Simulation summary

Crystal	Space group	System	Functional	Remark	Result	measured
niobium monoxide (NbO)	Pm-3m, no. 221	-	DFT-r2SCAN	-	bulk resistivity at room temperature 18.4 μΩ·cm	resistivity 21 μΩ cm (295 K)
CrB-type yttrium monosilicide	-	-4.5% uniaxial strain along [010], other dimensions held	DFT-PBEsol	without LO-TO splitting	highest Γ-point phonon frequency 378 cm-1	-
Al2TeS2	Cc	-	DFT-PBEsol	doubtful	relative permittivity εr (electronic contribution, averaged over directions) 7.023; isotropically averaged refractive index n(λ → ∞) 2.650	-
HfPb2GeO8	Cmm2	-	DFT-r2SCAN	-	formation energy from the elements -1.82 eV per atom	-
Au3 Bi1 K1 Na2 Sb1	R3m, no. 160	-	DFT (LDA)	-	elastic modulus C44 21.32 GPa; Poisson's ratio νH in the Hill approximation 0.288; aggregate compressional wave velocity VP 2.625 km s⁻¹; shear sound speed (polycrystalline) 1.433 km s⁻¹; Debye temperature from elastic wave velocities 163.7 K	-
NiGa2Se4	I-42m	-	MGGAC	-	electronic density of states near the Fermi level (within about 0.4 eV) 0.348 states/eV per atom; highest spin magnetic moment among all atomic sites 1.297 Bohr magnetons	-
Hf2GeS4Se2	Cm	-	N12	-	hole effective mass (harmonic mean over directions) 0.378 m0	-
O1-NiO2	P-3m1	+0.75% uniaxial strain along [1-100]	PBEsol+DMFT	-	largest paramagnetic-state d-shell local moment at long times 0.000 Bohr magnetons; max. instantaneous d moment 1.199 Bohr magnetons	-